Calculated properties

1. Mo2NbTa2W (space group Cmm2, orthorhombic), +0.5% equibiaxial strain in (100): r²SCAN unit-cell parameter a 3.207 Å, cell length b 4.645 Å, c lattice constant 13.54 Å, density 13.68 g/cm3, average nearest-neighbour interatomic distance 2.763 Å, shortest center-to-vertex distance in the Nb coordination polyhedron 2.770 Å
2. La2TiRuO6 (space group P4/mmm): GGA-PBEsol unit-cell parameter a 3.946 Å, c lattice constant 7.720 Å, density 7.222 g/cm3, average nearest-neighbour interatomic distance 2.091 Å
3. Co3Nb2Ta (space group P4/mmm, tetragonal), treated as non-magnetic: GGA-PBEsol unit-cell parameter a 2.765 Å, c lattice constant 10.69 Å, density 11.04 g/cm3, average nearest-neighbour interatomic distance 2.635 Å
4. SrPbTi2O6 (space group Pmm2): GGA-PBEsol unit-cell parameter a 3.892 Å, cell length b 7.796 Å, c lattice constant 3.996 Å, density 6.663 g/cm3, average nearest-neighbour interatomic distance 2.028 Å, shortest center-to-vertex distance in the Sr coordination polyhedron 2.639 Å
5. LuScTa2Se8 (space group Cm), -1.5% biaxial strain in the (010) plane: GGA-PBE unit-cell parameter a 19.01 Å, cell length b 5.069 Å, c lattice constant 6.750 Å, density 6.205 g/cm3, average nearest-neighbour interatomic distance 2.523 Å, shortest center-to-vertex distance in the Se coordination polyhedron 2.346 Å
6. B-tantalum pentoxide, -1.2% equibiaxial strain in (001): r²SCAN unit-cell parameter a 12.69 Å, cell length b 4.814 Å, c lattice constant 5.594 Å, density 8.842 g/cm3, average nearest-neighbour interatomic distance 1.890 Å, shortest center-to-vertex distance in the Ta coordination polyhedron 1.841 Å; vs experiment: Ta2O5 (C2/c): a = 12.785, b = 4.854, c = 5.528 Å (X-ray powder diffraction, on the paper's own axes); unstrained Ta2O5 (phase not stated): density = 8.2 g/cm³ (printed as specific gravity)
7. HfTiO4 (hafnium titanate) (space group Pnc2, orthorhombic): GGA-PBE unit-cell parameter a 5.076 Å, cell length b 4.789 Å, c lattice constant 5.733 Å, density 6.919 g/cm3, average nearest-neighbour interatomic distance 1.926 Å, shortest center-to-vertex distance in the O coordination polyhedron 1.863 Å; vs experiment: HfTiO4 (Pbcn): density = 7.21 g/cm³
8. Co7Fe8Ni (space group P4/mmm, tetragonal): GGA-PBE unit-cell parameter a 2.848 Å, c lattice constant 22.73 Å, density 8.270 g/cm3, average nearest-neighbour interatomic distance 2.461 Å, shortest center-to-vertex distance in the Ni coordination polyhedron 2.472 Å, distance from Ni to its farthest first-shell neighbor 2.472 Å
9. KLiNb2O6 (space group R3, rhombohedral): GGA-PBE unit-cell parameter a 5.642 Å, c lattice constant 14.21 Å, density 4.168 g/cm3, average nearest-neighbour interatomic distance 1.984 Å
10. F6KRbZn2 (space group Fm-3m, cubic): GGA-PBE unit-cell parameter a 8.309 Å, density 4.276 g/cm3, average nearest-neighbour interatomic distance 2.249 Å
11. Co2Fe (space group P-6m2, hexagonal), at 12 GPa: GGA-PBEsol (remark: doubtful) unit-cell parameter a 2.409 Å, c lattice constant 11.54 Å, density 9.951 g/cm3, average nearest-neighbour interatomic distance 2.366 Å, shortest center-to-vertex distance in the Co coordination polyhedron 2.354 Å, distance from Co to its farthest first-shell neighbor 2.409 Å
12. Ni3PtSi4 (space group Pm, monoclinic), uniaxially strained by +3% along [010]: GGA-PBE unit-cell parameter a 5.230 Å, cell length b 3.540 Å, c lattice constant 5.672 Å, density 7.647 g/cm3, average nearest-neighbour interatomic distance 2.323 Å, shortest center-to-vertex distance in the Pt coordination polyhedron 2.388 Å